First-principles data

| Compound | Symmetry | System | Method | Result | experiment |
|---|---|---|---|---|---|
| BiAsSe | Pnma | - | LDA | DOS near E_F (about ±0.4 eV) 0.124 states/eV per atom | - |
| AgTe2O5 | C2/c | - | EV93 | DOS near E_F (about ±0.4 eV) 0.252 states/eV per atom | - |
| C20H20F6O4PS12 | P-1, #2 | - | optB86b-vdW | DOS near E_F (about ±0.4 eV) 0.068 states/eV per atom | - |
| Ir6ZnAl5 | Cmmm | - | r2SCAN | DOS near E_F (about ±0.4 eV) 0.120 states/eV per atom | - |
| Ga2Al3O8 | C2/m | - | r2SCAN | DOS near E_F (about ±0.4 eV) 0.383 states/eV per atom | - |
| Rh1 Sc1 Sn1 | Pnma, #62 | - | r2SCAN+SOC | DOS near E_F (about ±0.4 eV) 0.464 states/eV per atom | - |
| Pb8 Si3 Sn1 | P3m1, #156 | - | LDA | DOS near E_F (about ±0.4 eV) 0.520 states/eV per atom | - |
| Pt3 Sn1 Te8 | P-3m1, #164 | - | HSE06+D3(BJ) | DOS near E_F (about ±0.4 eV) 0.275 states/eV per atom | - |
| Hf2 Te1 | C2/m, #12 | - | HSE06 | DOS near E_F (about ±0.4 eV) 0.480 states/eV per atom | - |
| Nb1 O8 Ru3 | C2/m, #12 | at 10 GPa | BEEF-vdW | DOS near E_F (about ±0.4 eV) 0.715 states/eV per atom | - |
| Al8 Cu3 Ru1 | C222, #21 | +3.6% biaxial strain in the (010) plane, other dimensions held | LDA | DOS near E_F (about ±0.4 eV) 0.430 states/eV per atom | - |
| Ag1 Au1 Pd2 W2 | Imma, #74 | at 4 GPa | r2SCAN | DOS near E_F (about ±0.4 eV) 0.422 states/eV per atom | - |
| Co9 Fe2 Pd1 | P3m1, #156 | +2% uniaxial strain along [0001], other dimensions held | r2SCAN | DOS near E_F (about ±0.4 eV) 0.778 states/eV per atom; spin polarization near the Fermi level -66.10 %; highest spin moment of any atom 2.866 Bohr magnetons | - |
| Fe5 Si7 | I4mm, #107 | -1% biaxial strain in the (001) plane | PBEsol | DOS near E_F (about ±0.4 eV) 0.818 states/eV per atom; spin polarization near the Fermi level -19.28 %; highest spin moment of any atom 0.438 Bohr magnetons; strain energy E_s 2.104 meV atom⁻¹; average in-plane stress (tensile positive) -2.914 GPa | - |
| Ag1 Cu1 Pd7 Sn3 | Imm2, #44 | - | HSE06 | DOS near E_F (about ±0.4 eV) 0.293 states/eV per atom | - |
| B7AlAs2Sb6 | Pm | - | PBEsol | DOS near E_F (about ±0.4 eV) 0.086 states/eV per atom | - |
| Ca1 Mn2 P2 | I4/mmm, #139 | spins alternating (100) planes | PBEsol | DOS near E_F (about ±0.4 eV) 1.004 states/eV per atom; highest spin moment of any atom 0.003 Bohr magnetons; energy relative to the FM-initialized state 49.01 meV per Mn atom | Ca1 Mn2 P2 (P-3m1): ordered moment = 4.2 μB (for Mn, give or take 0.5, at a low temperature, by neutron diffraction, on a single crystal) |
| Cu3Mo13 | Amm2 | +1.5% shear strain between [100] and [001] | PBEsol | DOS near E_F (about ±0.4 eV) 0.815 states/eV per atom; strain energy E_s 1.106 meV atom⁻¹; τ_shear 1.599 GPa | - |
| HfGa2-type TiAl2 | - | +3% biaxial strain in the (001) plane | TPSS | DOS near E_F (about ±0.4 eV) 0.473 states/eV per atom | - |
| ZrTeSe | P1 | P1 order with 54% unlike pairs | HSE06 | DOS near E_F (about ±0.4 eV) 0.249 states/eV per atom | - |
| B1 Ni4 Y1 | P6/mmm, #191 | at 2.5 GPa | PBEsol | DOS near E_F (about ±0.4 eV) 0.571 states/eV per atom | - |
| Hf2Nb3CrN6 | P3m1 | - | PBEsol | DOS near E_F (about ±0.4 eV) 0.405 states/eV per atom; spin polarization near the Fermi level -3.45 %; highest spin moment of any atom 1.888 Bohr magnetons | - |
| U2Co3Si | P63/mmc | +3.6% biaxial strain in the (0001) plane | HSEsol | DOS near E_F (about ±0.4 eV) 0.494 states/eV per atom; spin polarization near the Fermi level 8.87 %; highest spin moment of any atom 1.133 Bohr magnetons | - |
| Pd6CuAuIn2 | P-1 | +1.6% biaxial strain in the (001) plane, other dimensions held | PBEsol | DOS near E_F (about ±0.4 eV) 0.451 states/eV per atom; strain energy E_s 9.196 meV atom⁻¹; average in-plane stress (tensile positive) 5.648 GPa | - |
| Ag3 La1 O4 | Pm-3n, #223 | - | PBEsol+SOC | DOS near E_F (about ±0.4 eV) 0.340 states/eV per atom | - |
| Co1 Ge1 Ru1 Zr1 | P-43m, #215 | - | PBEsol | DOS near E_F (about ±0.4 eV) 0.493 states/eV per atom; spin polarization near the Fermi level 13.37 %; highest spin moment of any atom 0.749 Bohr magnetons; energy relative to the F-43m ordering -39.66 meV atom⁻¹ | - |
| Hf2Zr2C2SeS | P3m1 | P3m1 order with 5% unlike pairs | r2SCAN | DOS near E_F (about ±0.4 eV) 0.206 states/eV per atom; energy measured from that of the P-6m2 ordering with an unlike-pair fraction of 32% 3.079 meV atom⁻¹ | - |
| C12H36Br2P4Tc | I-42m, #121 | at 2 GPa | rVV10 | DOS near E_F (about ±0.4 eV) 0.056 states/eV per atom; spin polarization near the Fermi level -81.51 %; highest spin moment of any atom 0.680 Bohr magnetons | - |
| Mn1 Nb2 S4 Se2 | P3m1, #156 | spins alternating (10-10) planes | HSE06 | DOS near E_F (about ±0.4 eV) 0.268 states/eV per atom; highest spin moment of any atom 3.603 Bohr magnetons | - |
| Lu6 O12 Ta1 | R-3, #148 | -3% biaxial strain in the (0001) plane, other dimensions held | r2SCAN | DOS near E_F (about ±0.4 eV) 0.414 states/eV per atom; strain energy E_s 35.02 meV atom⁻¹; average in-plane stress (tensile positive) -14.92 GPa | - |
| Cu6 Ge1 O8 | Fm-3m, #225 | at 6 GPa | N12 | DOS near E_F (about ±0.4 eV) 0.430 states/eV per atom | - |
| O8 Sr2 W3 | C2/m, #12 | -2.4% biaxial strain in the (010) plane | r2SCAN | DOS near E_F (about ±0.4 eV) 0.112 states/eV per atom; average in-plane stress (tensile positive) -7.540 GPa | - |